Crystal  Space group  System  Theory  Remark  Calculated energy band gap [eV]  experiment
MoCo$_4$Al$_5$  P4/mmm  +2.4% (001) biaxial strain, out-of-plane dimension fixed  PBEsol  -  0.00  -
Y$_4$IrS$_3$  Cmmm  -  optB88-vdW  -  0.00  -
orthorhombic BeSiN2  Pna21  +0.75% biaxial strain in the (001) plane  HSEsol  -  6.39  -
alpha-alane (AlH$_3$)  -  at p = 10 GPa  HSE06@PBE  -  3.92  AlH3 (R-3c) at ambient pressure: optical gap 3.72 eV (powder, UV-vis diffuse reflectance absorption edge)
Ba$_2$LaTaO$_6$  R$\bar{3}$  -  DD-r²SCANH  -  5.93  -
NaPuCO5  P6_3/mmc  -  HSE06  -  4.39  -
Ta3CrAl2C2  P3m1  +2% biaxial strain in the (0001) plane  HISS  -  0.00  -
CH6BF4N3  R3m  -  r²SCAN  -  6.32  optical gap 6.42 eV (UV transmission cut-off edge)
Ba2SbBr  R-3m  on the lattice of Ba2BiBr  HSE06  -  1.69  -
Al$_7$As$_3$Bi$_4$  R3m  -  HSE06  -  0.25  -
Zn3In2Se6  R3  +2.25% uniaxial strain along [11-20]  HSE06  -  1.87  -
inverse perovskite LiBaH$_3$  -  -  PBEsol+D3(BJ)  -  2.19  -
Mg$_2$Hg$_4$Se$_4$TeS  Cm  -  LDA  doubtful: so small a gap may close between the k-points  0.05  -
TaMoRuIr$_5$  Pmm2  -  r²SCAN+rVV10  -  0.00  -
NbRh$_2$Fe  P4/mmm  -  PBEsol+SOC  -  0.00  -
SnSe  Pm$\bar{3}$m  -  HSE12  -  0.00  SnSe (orthorhombic, Pnma): band gap 0.9 eV
CsCl$_3$  R$\bar{3}$m  -  DD-r²SCANH  -  6.29  -
Ba$_2$Bi$_2$O$_7$  C2/m  -  MS2  -  1.54  -
Y6FeSb2  P-62m  -  LDA  -  0.00  -
K$_8$AgAuBr$_6$  Immm  -  r²SCAN  -  2.47  -
CdBAsO5  P3121  -  HSE06  -  3.56  -
Ga$_7$P$_2$As$_4$Sb  R3m  -  r²SCAN+SOC  doubtful: the gap is so narrow that the bands may be crossed or inverted  0.02  -
MgLaLuO$_4$  Aem2  at p = 4 GPa  HSE06@PBE  -  5.85  -
Ba$_2$BiBr  R$\bar{3}$m  -1% biaxial strain parallel to (0001)  HSE06  -  1.41  -
Fe3As2O8  P-1  -2% biaxial strain in the (001) plane  HISS  -  3.80  -
Au$_2$Ni$_2$TeO$_6$  C2/m  -  HSE06  not the ground state; doubtful  0.85  -
BeHgZn2Se4  R3m  -  r²SCAN  -  0.82  -
CoGeF$_4$  C2/c  at p = 3 GPa  HSE06  -  4.54  -
YClAt$_2$  R3m  lattice parameters set to LaClAt$_2$ values  rev-vdW-DF2  -  1.60  -
Cu$_3$AsS$_4$  P$\bar{4}$3m  +1% [001] uniaxial strain  MS-B86bl  -  0.00  unstrained Cu3AsS4 (phase not stated): band gap 1.24 eV (298 K)
Au$_4$Sn$_2$BiSb  P2  -  LDA  -  0.00  -
Cd$_5$SeTe$_4$  I$\bar{4}$m2  -  HSE06  -  1.41  Cd5SeTe4 (alloy, F-43m): band gap 1.43 eV (photoluminescence)